Computed values

crystal & space group & system & method & remark & E$_{vac}$ − E$_{CBM}$ [eV] & experiment \\
\hline
ordered AlTe$_{0.5}$Se$_{0.5}$ & - & Se-site Sb (SbSe) in a sheet, 1 in 9 & PBEsol & doubtful & 4.98 & - \\
SnSi$_{2}$Ge$_{3}$(11-20) & P3m1, trigonal & 8.1 Å film, hydrogen-capped & PBE & - & 3.36 & - \\
Ba$_{2}$SnPbO$_{6}$ & - & (100) slab, about 9 Å thick & HSEsol & - & 5.25 & - \\
ordered InTe$_{0.5}$Se$_{0.5}$ & R3m, rhombohedral & ultrathin sheet, 1 layer & LDA & doubtful & 4.60 & - \\
BaZn$_{2}$As$_{2}$ & - & (101) slab, about 8 Å thick (on the ordered crystal's own axes) & r²SCAN+D4 & - & 3.68 & - \\
2H-MoTe$_{2}$ & - & ultrathin sheet, 3 layers & LDA & - & 4.12 & MoTe2 (P63/mmc): electron affinity = 4.14 eV (film, 5.6 nm, UPS valence edge combined with the Tauc gap) \\
MoSeTe & Pmn2$_{1}$, orthorhombic & ultrathin sheet, 1 layer & r²SCAN & doubtful & 4.92 & - \\
beta-Ga2O3 & C2/m & (100) surface, 6.0 Å film & PBE0@PBE & - & 4.05 & electron affinity = 4 eV (single crystal, (100) face, photoemission spectroscopy) \\
anatase TiO$_{2}$(100) & - & 5.7 Å film & PBE & - & 4.70 & TiO2 (anatase, I41/amd): electron affinity = 4.1 eV (conduction band minimum relative to vacuum) \\
InBP2 & R3m & (11-20) surface, 3.6 Å film & PBE & - & 4.28 & - \\
TaNbO5 & Pmn21 & (100) surface, 7.7 Å film & PBE+rVV10L & - & 4.09 & - \\
ordered Hf$_{0.5}$Ti$_{0.5}$O$_{2}$ & - & (100) slab, about 8 Å thick & r²SCAN & - & 3.67 & - \\
GeP & C2/m, monoclinic & ultrathin sheet, 1 layer & PBE0@PBE & - & 3.30 & - \\
Cu$_{4}$OSe(110) & P-43m, cubic & 6.6 Å film & HSE06 & - & 4.16 & - \\
SnBiSbTe4 & - & neutral Bi-on-Sb antisite in a sheet, 28-atom cell & HSEsol & doubtful & 4.39 & - \\
ZrSSe & R3m, rhombohedral & ultrathin sheet, 3 layers & LDA & doubtful & 6.08 & - \\
wurtzite InN(11-20) & P6$_{3}$mc, hexagonal & 5.4 Å film & PBE & - & 4.82 & InN (P63mc): electron affinity = 5.8 eV \\
alpha-GeSe & Pnma, orthorhombic & ultrathin sheet, 1 layer & rev-vdW-DF2 & - & 3.54 & GeSe (Pnma): electron affinity = 4.27 eV (ionisation energy less the band gap) \\
4H-Ge(10-10) & - & 10.4 Å film, hydrogen-capped & r²SCAN & - & 3.49 & - \\
CrO2 & - & (001) film, about 7 Å thick & r²SCAN+rVV10 & - & 6.33 & - \\
YSc$_{4}$N$_{5}$(100) & C2/m, monoclinic & 14.1 Å film & PBE & - & 3.49 & - \\
WSSe & - & neutral W vacancy (VW) in a sheet, 36-atom cell & HSE06 & doubtful & 4.67 & - \\
ordered Mg$_{0.75}$Zn$_{0.25}$O(110) & P4/mmm, tetragonal & 4.3 Å film & PBE & - & 2.68 & - \\
RbAlO$_{2}$(010) & Pna2$_{1}$, orthorhombic & 4.0 Å film & PBEsol & - & 1.99 & - \\
Janus SnSSe & P3m1 & sheet, 5 layers & r²SCAN+D3(BJ) & doubtful & 5.04 & - \\
GaAlAsSb(11-20) & P3m1, trigonal & 8.4 Å film & PBEsol & - & 4.06 & - \\
AlB2N3 & P3m1 & (11-20) surface, 4.1 Å film & PBEsol & - & 4.30 & - \\
GaAlP2 & P3m1 & (11-20) surface, 7.6 Å film & PBE & - & 3.97 & - \\
Cs$_{2}$TiCl$_{3}$Br$_{3}$(11-20) & R3m, rhombohedral & 14.8 Å film & PBEsol & - & 4.77 & - \\
GaSb & - & (110) slab, about 9 Å thick, with As for the outermost Sb & LDA & - & 4.39 & - \\
Ge$_{5}$Si$_{2}$C(11-20) & P3m1, trigonal & 9.4 Å film & LDA & - & 4.67 & - \\
Mg$_{4}$S$_{2}$SeTe(11-20) & P3m1, trigonal & 10.5 Å film & PBE & - & 3.36 & - \\